DFT results

| formula | space group | case | expt. | functional | remark | ω_max(Γ) [cm^-1] |
|---|---|---|---|---|---|---|
| CdI2-type MgI2 | P-3m1 | +1.6% biaxial strain in the (0001) plane, other dimensions held | - | r²SCAN+D3(BJ) | without LO-TO splitting | 254 |
| Mg2AsI | R3m | at 2 GPa | - | DFT-PBE | without LO-TO splitting | 352 |
| gray tin (Sn) | - | -1.6% uniaxial strain along [001] | Sn (diamond cubic (alpha-Sn), Fd-3m): highest zone-centre phonon = 198 cm⁻¹ (film, 300 K, Raman spectroscopy) | PBE+D3(BJ) | without LO-TO splitting | 182 |
| MoZrSr3O7 | I4mm | - | - | MACE-MPA-0 (machine-learned potential) | without LO-TO splitting | 638 |